We ran DFT (r2SCAN) on In3C2F (space group Pnma, orthorhombic) and found that its V/N is 22 Å^3/atom.

We ran r²SCAN+rVV10 on SiTeO5 (space group C2, monoclinic) and found that its total magnetic moment per atom is 0.0 μ_B/atom.

When ScTi2N (space group Cmmm, orthorhombic) is calculated with DFT (r2SCAN), the incompressibility is 126 GPa.

When 3R-copper(I) gallium oxide is calculated with r²SCAN+U+rVV10, the incompressibility is 176 GPa. Experimentally, it has a bulk modulus of 202 GPa (delafossite, powder).